CdHgZn2S4 (I-42m), uniaxial strain ε = +2% along [001]; HSE06; calculated direct band gap: 1.987 eV; E_strained − E_unstrained: 1.168 meV atom⁻¹; σ_uniaxial (tensile > 0): 0.884 GPa
ScMn3Cu12 (P4/mmm); MACE-MPA-0 (machine-learned potential) (remark: not the ground state); modulus of rigidity (Hill average): 41.46 GPa; E_VRH: 111.5 GPa; second-order elastic constant C11: 150.7 GPa; second-order elastic constant C12: 99.17 GPa; second-order elastic constant C13: 108.4 GPa; second-order elastic constant C33: 139.0 GPa
Sr2Cu2CdGe3 (Amm2); PET-OMAD-S (machine-learned potential); modulus of rigidity (Hill average): 24.80 GPa; E_VRH: 65.08 GPa; νH: 0.312; longitudinal sound speed in the polycrystalline material: 3.828 km/s; polycrystalline transverse sound velocity: 2.000 km/s; θD from elastic constants: 240.8 K
Ag6Si2O7 (P2/c); evGW0@r2SCAN; calculated energy gap: 1.5 eV
BiAlCl6 (R-3); BEEF-vdW; bulk elastic modulus: 27 GPa
2H-GaAs, -3% (11-20) biaxial strain; PBEsol; atomic volume: 22 Å3/atom; vs observed: unstrained GaAs (F-43m): volume 22.59 Å³/atom (diffraction)
In3CuAl3Ge2 (P-62m); r2SCAN; atomic volume: 19 Å3/atom
In2B2P3As (P3m1); HSE06 (remark: without LO-TO splitting); ω_max(Γ): 846 cm^-1
PtCoGeSi (Pm); SevenNet-0 (machine-learned potential); atomic volume: 14 Å3/atom
MgBeZn4S6 (Cm), uniaxial strain ε = -1% along [100]; r2SCAN; harmonic mean of the directional hole effective masses: 0.645 mₑ; E_strained − E_unstrained: 0.617 meV atom⁻¹; σ_uniaxial (tensile > 0): -0.956 GPa
Co4MgIn3 (P4/mmm); PET-OMat-S (machine-learned potential); bulk elastic modulus: 113 GPa
orthorhombic Ni2Si, uniaxial strain ε = +2% along [010]; r2SCAN+rVV10; atomic volume: 11 Å3/atom; vs observed: unstrained Ni2Si (Pnma): volume 10.87 Å³/atom (diffraction)
Tl2PBi (I-42d); PBEsol; heat of formation: 0.2 eV/atom
Pt3Ge (I4/mcm), at 3 gigapascals; LDA (remark: doubtful: the average over energy may be far from the value at the Fermi level itself, and can even change the other way); N(E) within ~0.2 eV of EF: 0.258 states/eV per atom
Ti4AuC2As (P-6m2), uniaxial strain ε = +1.5% along [11-20]; r2SCAN; N(E) within ~0.2 eV of EF: 0.676 states/eV per atom; E_strained − E_unstrained: 1.628 meV atom⁻¹; σ_uniaxial (tensile > 0): 2.615 GPa
Pb3HgS4 (P-43m); optB88-vdW (remark: without LO-TO splitting); ω_max(Γ): 241 cm^-1
CH4N2Se (Pmc2_1), [100], [001] shear strain component = +1.8%; HISS; calculated direct band gap: 4.478 eV; harmonic mean of the directional hole effective masses: 1.113 mₑ
Mn2Fe3Al4 (P-3m1); PBEsol (remark: without LO-TO splitting); ω_max(Γ): 392 cm^-1
MgSn5Se6 (C2/m); PBEsol; calculated energy gap: 0.0 eV
Na2AuCoO4 (Pm), at 2 GPa; PBEsol; a: 3.409 Å; b-axis length: 5.645 Å; cell length c: 5.741 Å; density: 5.761 g cm⁻³; average nearest-neighbour interatomic distance: 1.968 Å; min. Au–1NN distance: 1.979 Å
BaSrTl2I6 (R3), uniaxial strain ε = +1.5% along [0001]; PBE0; calculated direct band gap: 4.969 eV; median optical excitation energy: 7.392 eV
CuMoSe4 (P-1), P-1 ordered phase, 67% dissimilar pairs; HSE06 (remark: doubtful: it includes the strain energy of another functional's geometry); heat of formation: -0.1 eV/atom
GeAs2Te4 (R-3m), -0.5% biaxial strain in the (0001) plane; optB88-vdW; calculated energy gap: 0.3 eV
MnCo2Tl3 (P4/mmm); PBEsol; N(E) within ~0.2 eV of EF: 0.928 states/eV per atom; spin polarisation near the Fermi level: -35.11 %; modulus of rigidity (Hill average): 30.94 GPa; E_VRH: 83.57 GPa; second-order elastic constant C11: 128.0 GPa; second-order elastic constant C12: 72.80 GPa
AgInBi (R3m), in the AgInSb lattice; PBEsol (remark: doubtful: it relaxed to a cell whose proportions differ from the given one's by over 8%); N(E) within ~0.2 eV of EF: 0.403 states/eV per atom; avg. Fermi velocity vF: 10.27 10⁵ m/s
C16H8Br8GaS4Se8 (C2/c), uniaxial strain ε = +1% along [001]; r2SCAN+D3(BJ); first-shell C bond distance (max.): 1.358 Å
La2Y3ScO9 (P3m1); SevenNet-0+D3(BJ) (machine-learned potential); heat of formation: -3.5 eV/atom
CuNi2In (I-4m2); rMS-RPBEl; atomic volume: 13 Å3/atom
GaBi (Pm-3m); MACE-MPA-0 (machine-learned potential); atomic volume: 26 Å3/atom
PuGe (Pnma), +1% (100) biaxial strain; PBEsol; a: 8.367 Å; b-axis length: 4.022 Å; cell length c: 5.301 Å; density: 11.79 g cm⁻³; average nearest-neighbour interatomic distance: 2.792 Å; min. Pu–1NN distance: 2.950 Å
CaV2O6 (C2/m), uniaxially strained by -1.5% along [010], zero transverse strain; r2SCAN; E_strained − E_unstrained: 2.182 meV atom⁻¹; σ_uniaxial (tensile > 0): -2.813 GPa
V3Cr2Al (P4/mmm); r2SCAN; atomic volume: 13 Å3/atom